- rhombohedral ordered In$_{0.5}$Ga$_{0.5}$N [R$\bar{3}$m], +1.6% biaxial strain in the (10-10) plane, other dimensions held: LAK calculated band gap E$_{g}$ 1.05 eV [measured: In0.5Ga0.5N (alloy, wurtzite, P63mc): band gap 1.75 eV (film, 295 K, optical absorption)]
- Be4Si3CN8 [C2], -3.6% uniaxial strain along [001], other dimensions held: WC calculated band gap E$_{g}$ 3.61 eV
- tetragonal Cr$_{2}$B [I4/mcm]: HSE06 calculated band gap E$_{g}$ 0.00 eV [measured: band gap 0 eV (tetragonal, metallic, no gap)]
- monoclinic Ba$_{4}$P$_{2}$FBr [P2/m]: DD-r2SCANH calculated band gap E$_{g}$ 2.21 eV
- tetragonal AgRhMg$_{4}$ [P4/mmm], at 4.5 GPa: HSE06 calculated band gap E$_{g}$ 0.00 eV
- monoclinic Ga$_{2}$Cd$_{2}$CaN$_{4}$ [Cm]: evGW@r2SCAN calculated band gap E$_{g}$ 0.97 eV
- rhombohedral YLi$_{2}$RbCl$_{6}$ [R$\bar{3}$], at 4 GPa: revM06 calculated band gap E$_{g}$ 8.53 eV
- rhombohedral Ta$_{2}$CSe$_{2}$ [R$\bar{3}$m]: r2SCAN+D3(BJ) calculated band gap E$_{g}$ 0.00 eV
- trigonal Ta$_{2}$BaO$_{6}$ [P$\bar{3}$1m]: HSE06 calculated band gap E$_{g}$ 5.37 eV [measured: Ta2BaO6 (orthorhombic): band gap 4.1 eV]
- Mo5Nb3 [P4/mmm], on the lattice of Ta5Nb3: PBEsol+DMFT calculated band gap E$_{g}$ 0.00 eV
- rhombohedral La$_{2}$PTe [R$\bar{3}$m], on the lattice of La2AsTe: SG4 calculated band gap E$_{g}$ 0.00 eV
- trigonal PbCdSeTe [P3m1], at 3 GPa: r2SCAN+rVV10 (remark: doubtful: the gap is so narrow that the bands may be crossed or inverted) calculated band gap E$_{g}$ 0.14 eV
- orthorhombic TaAgSe$_{3}$ [Cmcm], on the lattice of AgTaS3: BLYP calculated band gap E$_{g}$ 0.00 eV
- monoclinic SnZrTiS$_{6}$ [Cm], -0.8% biaxial strain in the (001) plane: HSE06+D3(BJ) calculated band gap E$_{g}$ 1.00 eV
- half-Heusler PtHfGe, +3.6% uniaxial strain along [001]: LDA calculated band gap E$_{g}$ 1.06 eV
- MgCN2 [R-3m], +1% uniaxial strain along [0001]: LDA calculated band gap E$_{g}$ 3.52 eV
- Sr2SSe [R3m]: HSE06 calculated band gap E$_{g}$ 3.32 eV
- monoclinic Ga$_{2}$In$_{2}$N$_{3}$As [Pm]: HSE06 calculated band gap E$_{g}$ 0.00 eV
- monoclinic ordered Ga$_{0.25}$Al$_{0.75}$As$_{0.5}$P$_{0.25}$Sb$_{0.25}$ [Cm]: r2SCAN calculated band gap E$_{g}$ 0.92 eV
- trigonal GaBNP [P3m1]: GW (G0W0 from PBE) calculated band gap E$_{g}$ 1.52 eV
- trigonal AlSiCN [P3m1], at 2 GPa: HSE06 calculated band gap E$_{g}$ 4.46 eV
- orthorhombic AgK$_{2}$Sb [Cmcm], -1.5% uniaxial strain along [100]: PBEsol calculated band gap E$_{g}$ 1.08 eV
- hexagonal AuCaGe [P6$_{3}$/mmc]: r2SCAN+SOC calculated band gap E$_{g}$ 0.00 eV
- orthorhombic Ga$_{2}$AlZn$_{3}$Y$_{6}$ [Immm], +3.6% uniaxial strain along [001]: PBEsol calculated band gap E$_{g}$ 0.00 eV
- monoclinic ordered In$_{0.25}$Al$_{0.75}$P$_{0.75}$As$_{0.25}$ [Pm], on the lattice of GaAl3P3As: GW (G0W0 from HSE06) calculated band gap E$_{g}$ 2.37 eV
- triclinic V$_{2}$CuO$_{6}$ [P$\bar{1}$], +0.5% uniaxial strain along [001]: HSEsol calculated band gap E$_{g}$ 3.37 eV
- trigonal ZrLi$_{2}$F$_{6}$: QSGW calculated band gap E$_{g}$ 13.13 eV
- tetragonal W$_{3}$Hf [P4/mmm], on the lattice of HfNb3: HSE06 calculated band gap E$_{g}$ 0.00 eV
- tetragonal ordered Cd$_{0.5}$Zn$_{0.5}$S$_{0.5}$Se$_{0.5}$ [P$\bar{4}$m2]: GW (G0W0 from r2SCAN) calculated band gap E$_{g}$ 2.19 eV [measured: Cd0.5Zn0.5S0.5Se0.5 (wurtzite, P63mc): band gap 2.45 eV (film, 300 K, optical transmission)]
- monoclinic Te$_{4}$O$_{4}$Se$_{3}$S [Cm]: rVV10 calculated band gap E$_{g}$ 1.04 eV
- orthorhombic B$_{5}$N$_{3}$PAs [Imm2], at 2 GPa: GW (G0W0 from HSE06) calculated band gap E$_{g}$ 1.58 eV
- tetragonal InTlCuAgSe$_{4}$ [I$\bar{4}$]: HSE06 calculated band gap E$_{g}$ 0.18 eV